Calculated properties

Measurements on Te (P3221) find a band gap of 0.33 eV. trigonal tellurium (P3_221, no. 154) was studied in rev-vdW-DF2 (remark: doubtful: the gap is so narrow that the bands may be crossed or inverted), where its theoretical E_g equals 0.02 eV.
Within r2SCAN meta-GGA, IrCo2NiPt4 (P4/mmm, no. 123) (remark: doubtful: it includes the strain energy of another functional's geometry) is found to have a formation enthalpy of 0.04 eV per atom.
epsilon-Cu3Sn (Pmmn, no. 59) (+3.6% biaxial strain in the (001) plane) was studied in DFT (PBEsol) (remark: doubtful), where its E(ε) − E(0) equals 14.78 meV/atom.
ruthenium tetraoxide (RuO4) (C2/c, no. 15) (-0.8% uniaxial strain along [001]) was studied in HSE06@PBE, where its theoretical E_g equals 3.68 eV.